DFT results

At the rSCAN level, monoclinic Mg1 Se3 Te1 Zn3 (Pm, no. 6) shows a calculated direct gap Eg,dir of 1.622 eV.
At the HSEsol level, rhombohedral Al1 As4 Ga4 P1 (R3m, no. 160) (under biaxial strain of -2.25% in the (0001) plane) shows a calculated direct gap Eg,dir of 1.673 eV.
According to MVS, rhombohedral I6 In1 K2 Tl1 (R3, no. 146) has a calculated direct gap Eg,dir of 2.234 eV.
According to DFT (LDA), tetragonal ordered Mg0.8Zn0.2O (I4/m, no. 87) (under biaxial strain of +1% in the (100) plane) has a calculated direct gap Eg,dir of 3.982 eV.
According to TASK, triclinic Hf1 S3 Se3 Zr2 (P1, no. 1) has a calculated direct gap Eg,dir of 1.995 eV.
At the HSE06+D3(BJ) level, monoclinic Hf2 Pt1 S1 Se3 Te2 (Cm, no. 8) (under biaxial strain of +3% in the (001) plane) shows a calculated direct gap Eg,dir of 1.223 eV.
According to GW (G0W0@HSE06), rhombohedral Se1 Te2 (R3m, no. 160) (under biaxial strain of +2.4% in the (0001) plane) has a calculated direct gap Eg,dir of 0.871 eV.
According to r²SCAN0, monoclinic SrGa2O4 (strontium gallate) (P2_1/m, no. 11) has a calculated direct gap Eg,dir of 6.168 eV.
According to r²SCAN0, Au2HgGeS2Se2 (C2) has a calculated direct gap Eg,dir of 3.333 eV.
At the r²SCAN+D4 level, trigonal Ca2 O3 Zn1 (P-3m1, no. 164) shows a calculated direct gap Eg,dir of 4.018 eV.
As measured, unstrained PbSe (rocksalt, Fm-3m) has a smallest direct gap of 0.29 eV (300 K). According to DD-r²SCANH+SOC, clausthalite (lead selenide) (under biaxial strain of +1% in the (110) plane) (remark: doubtful: the gap is so narrow that the bands may be crossed or inverted) has a calculated direct gap Eg,dir of 0.204 eV.
At the DFT (LDA) level, rhombohedral Au1 Lu1 Te2 (R-3m, no. 166) (keeping the ScAuTe2 lattice) shows a calculated direct gap Eg,dir of 0.876 eV.
According to DFT-PBEsol, monoclinic Ca2 La1 O6 Ta1 (C2/m, no. 12) has a calculated direct gap Eg,dir of 3.618 eV.
At the DFT-r2SCAN level, GaMoO4F (P4/nmm) (at 12 GPa) shows a calculated direct gap Eg,dir of 3.587 eV.
According to DFT-HSE06, rhombohedral ordered Mg0.75Zn0.25Se (R-3m, no. 166) has a calculated direct gap Eg,dir of 2.216 eV.
According to DD-RSH-CAM, monoclinic LaSe2 (lanthanum diselenide) (C2/m, no. 12) has a calculated direct gap Eg,dir of 2.536 eV.
At the DFT-HSE06 level, rhombohedral Cd1 Ge2 O6 Sn1 (R3, no. 146) shows a calculated direct gap Eg,dir of 2.878 eV and a hole effective mass (harmonic mean over directions) of 1.204 m₀.
Experiment gives SiP (Cmc21) a band gap of 1.71 eV. At the HSE06+D3(BJ) level, rhombohedral SiP (silicon phosphide) (R3m, no. 160) shows a calculated direct gap Eg,dir of 2.706 eV.
At the rVV10 level, Mo3S2SeTe3 (Cm) (at 4 GPa) shows a calculated direct gap Eg,dir of 0.857 eV.
According to DFT-r2SCAN, tetragonal Cd4 S1 Se2 Te1 (I-42m, no. 121) (keeping the Hg4SSe2Te lattice) has a calculated direct gap Eg,dir of 1.042 eV.
According to DFT-PBEsol, YSH (P-6m2) (-0.8% biaxial strain in the (11-20) plane) has a calculated direct gap Eg,dir of 1.908 eV.
According to DD-PBE0, tetragonal ordered AlP0.2Sb0.8 (I-4, no. 82) (under biaxial strain of +2.4% in the (001) plane) has a calculated direct gap Eg,dir of 1.807 eV.
According to DFT-HSE06, LuTlS2 (R-3m) has a calculated direct gap Eg,dir of 3.229 eV.
According to HISS, triclinic ordered MnAs1.5P2.5 (P1, no. 1) has a calculated direct gap Eg,dir of 2.120 eV.
At the MGGAC level, triclinic Ga2 In2 S3 Se2 Te1 (P1, no. 1) shows a calculated direct gap Eg,dir of 2.188 eV.
At the r²SCAN0+SOC level, CsRbH2I4 (I422) shows a calculated direct gap Eg,dir of 5.423 eV.
At the DFT-r2SCAN level, double perovskite tricalcium tungstate (+2.4% (100) biaxial strain, out-of-plane dimension fixed) shows a calculated direct gap Eg,dir of 3.800 eV.
At the WC level, tetragonal Ag2 Ca1 S2 (I4/mmm, no. 139) shows a calculated direct gap Eg,dir of 0.779 eV.
According to DFT (LDA), tetragonal Cu2 Ge1 Mg1 Te4 (I-42m, no. 121) (remark: doubtful: the gap is so narrow that the bands may be crossed or inverted) has a calculated direct gap Eg,dir of 0.066 eV.
At the DFT-PBEsol level, rhombohedral AgSbF6 (silver hexafluoroantimonate) (R-3, no. 148) shows a calculated direct gap Eg,dir of 1.576 eV.
At the DFT-HSE06 level, trigonal Y2O2Se (yttrium oxyselenide) (P-3m1, no. 164) (uniaxial strain ε = -3% along [11-20]) shows a calculated direct gap Eg,dir of 3.261 eV.
At the HSE06+D3 level, trigonal As1 Cl1 Se1 (P3m1, no. 156) shows a calculated direct gap Eg,dir of 1.886 eV.